According to PBE+U, Cr2O3 (space group R-3c) has an elastic constant C33 of 313 GPa, an elastic constant C44 of 140 GPa and an elastic constant C66 of 98.9 GPa. As measured, it has a C33 of 362 GPa (single crystal) and a C44 of 159 GPa (single crystal).

According to BLYP, SrBi2Nb2O9 (space group Cmc21) has a formation energy of -2.4 eV per atom.

At the rev-vdW-DF2 level, pyrite-type OsS2 shows a lattice constant a of 5.652 Å. When it is measured, a = 5.62 Å (erlichmanite, approximate value).

According to r2SCAN+rVV10, B1 LiCl has a lattice constant a of 5.080 Å. As measured, it has a = 5.13 Å (rock-salt (B1), 298 K).

At the PBE+D3 level, half-Heusler NbFeSb shows a formation energy of -0.4 eV per atom.

At the r2SCAN0 level, TbFeO3 (space group Pnma) (remark: 4f levels left out) shows a theoretical band gap of 5.1 eV.

At the BEEF-vdW level, δ-TiH2 (space group Fm-3m) shows a lattice constant a of 4.426 Å. As measured, it has a = 4.475 Å (cubic, 300 K).

At the PBEsol level, YCrO4 (space group I4_1/amd) shows an isotropic shear modulus of 46.7 GPa, an isotropic Young's modulus of 126 GPa, an isotropic Poisson's ratio of 0.347, an elastic constant C11 of 230 GPa, an elastic constant C12 of 58.7 GPa and an elastic constant C13 of 90.9 GPa.

According to HSE06+D3, Na2ZnSn2S6 (space group Fdd2) has a volume of 24 Å³ per atom. In experiments on it, the volume is 25.28 Å³/atom (293 K, diffraction).

According to vdW-DF-cx, chalcopyrite AgGaS2 (space group I-42d) (remark: without LO-TO splitting) has a highest zone-center phonon frequency of 351 cm⁻¹. Experiment gives AgGaS2 (I-42d) a highest zone-centre phonon of 368.3 cm⁻¹ (E(TO) mode).

At the optB88-vdW level, AlV4S8 (space group F-43m) shows a net magnetic moment of 0.4 μB per atom.

At the mTASK level, NaSmP2S6 (space group P2_1/c) (using the r²SCAN-relaxed structure) (remark: 4f levels left out) shows a theoretical band gap of 4.1 eV.

According to r2SCAN0, Na3Li(SO4)2·6H2O (space group R3c) has a theoretical band gap of 8.3 eV.

According to r2SCAN+rVV10, Yb2Ni12P7 (space group P-6) has a longitudinal speed of sound of 5.79 km/s, a transverse speed of sound of 2.93 km/s and a Debye temperature of 426 K.

According to CAM-B3LYP, Ce3Ga3Ge2O10S3 (space group P-62c) (using the r²SCAN-relaxed structure) has a theoretical least direct gap of 6.56 eV.

According to r2SCAN0, cubic Rb2S has a lattice constant a of 7.746 Å. As measured, it has a = 7.64 Å (CaF2 type (C1)).

At the r2SCAN0 level, CsYTe3O8 (space group R-3) shows a theoretical band gap of 5.7 eV.

According to PBE, Reuss's bound, as under hydrostatic pressure, Li2B4O7 (space group I4_1cd) has a bulk modulus of 36 GPa.

According to BEEF-vdW, zinc-blende ZnSe (space group F-43m) has a lattice constant a of 5.776 Å. In the lab, ZnSe (F-43m) shows a = 5.67 Å (298 K).

At the r2SCAN+D3 level, zinc-blende InSb (space group F-43m) shows a bulk modulus of 45 GPa. In the lab, InSb (F-43m) shows a bulk modulus of 47 GPa (zincblende).

At the HSE06 level, Ba2BiInS5 (space group Cmc2_1) shows a theoretical least direct gap of 2.83 eV.

At the PBEsol level, Cs2SnP2Se6 (space group P2_1/c) shows a formation energy of -0.6 eV per atom.

According to HSEsol, ilmenite-type CoTiO3 (remark: without LO-TO splitting) has a highest zone-center phonon frequency of 723 cm⁻¹. As measured, CoTiO3 (R-3) has a highest zone-centre phonon of 695 cm⁻¹ (powder, Raman spectroscopy).

At the optB88-vdW level, zincblende CdS (space group F-43m) shows a bulk modulus of 56 GPa. In the lab, CdS (hexagonal, P63mc) shows a bulk modulus of 59 GPa (polycrystal, 293 K).

At the AM05 level, mcconnellite (CuCrO2) shows a spin moment of Cr of 2.24 μB. When it is measured, the ordered moment is 2.8 μB (single crystal, for Cr, 5 K, neutron diffraction).

According to PET-OMat, harmonic, on a structure that the potential relaxed and DFT didn't, RbFeMo2O8 (space group P-3m1) (remark: without LO-TO splitting) has a highest zone-center phonon frequency of 905 cm⁻¹.

At the PBEsol level, defect chalcopyrite ZnGa2S4 (space group I-4) shows a lattice constant a of 5.261 Å and a lattice constant c of 10.334 Å. In the lab, it shows a = 5.274, c = 10.44 Å (defect chalcopyrite, 298 K, structure assignment uncertain).

At the r2SCANh level, beta-K2SO4-type Tl2SeO4 shows a bulk modulus of 23 GPa.

At the vdW-DF3-opt2 level, portlandite (Ca(OH)2) shows a lattice constant a of 3.572 Å and a lattice constant c of 4.795 Å. Experimentally, it has a = 3.586, c = 4.88 Å (Cd(OH)2 type, 133 K, neutron diffraction).

At the LDA level, L12 FePt3 (space group Pm-3m) shows a lattice constant a of 3.822 Å. In experiments on FePt3 (Pm-3m), a = 3.88 Å (L1_2).

At the LDA level, Rh (space group Fm-3m) shows a bulk modulus of 319 GPa. When it is measured, the bulk modulus is 274.68 GPa.

At the MS2 level, LiCaAlF6 (LiCAF) shows a lattice constant a of 4.991 Å and a lattice constant c of 9.678 Å. Measurements on LiCaAlF6 (P-31c) find a = 5.02, c = 9.67 Å (colquiriite).